{"formula": "Al2ZnTi", "sg": "#139", "xc": "SevenNet-l3i5 (machine-learned potential)", "formation energy [eV/atom]": -0.31, "lab value": "Al2ZnTi (alloy, Pm-3m): formation enthalpy -140 kJ/mol (300 K, direct drop calorimetry)"}